First-principles data

HfZrTi2Si4 (Pmm2) | DFT (PBEsol) | cell volume per atom: 16.0 A^3/atom
Mo4SSe7 (P3m1, #156), +1% equibiaxial strain in (0001) | GFN1-xTB (tight binding) (remark: doubtful: it relaxed to a cell whose proportions differ from the given one's by over 8%) | cell volume per atom: 20.3 A^3/atom
alpha-gallium sesquioxide (R-3c, #167), uniaxial strain ε = -1.2% along [0001] | GFN1-xTB (tight binding) | cell volume per atom: 10.4 A^3/atom [observed: unstrained Ga2O3 (C2/m): volume 10.44 Å³/atom (273 K, diffraction)]
RuNi3Si4 (R3, #146) | DFT (PBEsol) | cell volume per atom: 11.5 A^3/atom
Pb2ZrTiO6 (lead zirconate titanate 50/50) (Pmm2, #25), initial symmetry Pm | DFT (PBEsol) | cell volume per atom: 13.6 A^3/atom
Ga8PAs7 (Pm, #6) | GFN1-xTB (tight binding) | cell volume per atom: 23.9 A^3/atom
Ti2InN MAX phase, uniaxial strain ε = +1.5% along [0001] | DFT-LDA | cell volume per atom: 13.7 A^3/atom
Ru6Ge2Si (P-6, #174), +0.5% equibiaxial strain in (0001) | PW91 | cell volume per atom: 14.4 A^3/atom